Calculations on PbSi3C2Ge2 (space group P3m1) with PET-OMat-S (machine-learned potential) yield a mean atomic volume of 18.1 Å³ per atom.
With r2SCAN, we obtain for NiFe (space group R-3m) a mean atomic volume of 11.2 Å³ per atom. In experiments on NiFe (P4/mmm), the volume is 11.49 Å³/atom (diffraction).
Calculations on IrMn (space group C2/m) (biaxially strained by +0.75% in the (001) plane) with PET-OMat-S (machine-learned potential) yield a mean atomic volume of 13.6 Å³ per atom. Experiment gives unstrained IrMn (P4/mmm) a volume of 13.53 Å³/atom (diffraction).
Calculations on rock salt indium nitride (under 3 GPa pressure) with SevenNet-0 (machine-learned potential) yield a mean atomic volume of 12.8 Å³ per atom. When InN (P63mc) at ambient pressure is measured, the volume is 15.39 Å³/atom (diffraction).
Calculations on Ta$_3$Si$_5$ (space group P4/mmm) with PBEsol yield a mean atomic volume of 14.9 Å³ per atom.
With PET-OMAD-S (machine-learned potential), we obtain for In$_2$GaAlN$_4$ (space group Cm) a mean atomic volume of 13.1 Å³ per atom.
With PBE, we obtain for W6Mo (space group R-3) (+4.5% biaxial strain in the (0001) plane) a mean atomic volume of 17.1 Å³ per atom.
Calculations on YPbPS (space group P4/mmm) with vdW-DF-cx yield a mean atomic volume of 24.1 Å³ per atom.